Cs3Zr7BCl20 (R-3c): calculated and measured properties

### Volume
| source | value | notes |
|---|---|---|
| measured | 26.29 Å³/atom | diffraction |
| r²SCAN+rVV10 | 25.89 Å³/atom | calculated |